First-principles data

r²SCAN gives TbAu2In [Fm-3m] a heat of formation of -0.8 eV atom⁻¹.
GGA-PBE gives FeTc2Sb [Fm-3m, no. 225] a heat of formation of 0.2 eV atom⁻¹.
GGA-PBE gives CsCoF4 [P4/mmm] a heat of formation of -2.2 eV atom⁻¹.
GGA-PBE predicts that MgWN2 [P63/mmc] has a heat of formation of -0.9 eV atom⁻¹.
r2SCAN+U+rVV10 predicts that Ti9Fe7O24 [P1, no. 1] has a heat of formation of -2.7 eV atom⁻¹.
r²SCAN predicts that Zn17Y2 [R-3m, no. 166] has a heat of formation of -0.3 eV atom⁻¹. In the lab, Zn17Y2 (R-3m) shows a formation enthalpy of -533 kJ/mol (298 K, Zn vapour pressure).
r²SCAN predicts that UTaB4 [P6/mmm] has a heat of formation of -0.8 eV atom⁻¹.
r2SCAN+U gives Fe2CuNa3O6 [C2/m, no. 12] a heat of formation of -1.6 eV atom⁻¹.
r2SCAN+rVV10 predicts that CrCsCl2F [I4/mcm, no. 140] has a heat of formation of -2.2 eV atom⁻¹.
GGA-PBE predicts that BaAs [P4_12_12, no. 92] has a heat of formation of -1.1 eV atom⁻¹.
r²SCAN predicts that CuCa3O2F4 [P4/mmm, no. 123] has a heat of formation of -3.3 eV atom⁻¹.
GGA-PBE predicts that hexagonal Ni2In [P63/mmc] has a heat of formation of 0.0 eV atom⁻¹.
r²SCAN gives CoVNb2 [P-6m2, no. 187] a heat of formation of 0.0 eV atom⁻¹.
r²SCAN gives Sn5Rh3Y2 [Ibam, no. 72] a heat of formation of -0.7 eV atom⁻¹.
GGA-PBE gives MnFe2CoB4 [Pm] a heat of formation of -0.4 eV atom⁻¹.
r²SCAN gives PbPdCs [F-43m, no. 216] a heat of formation of -0.2 eV atom⁻¹.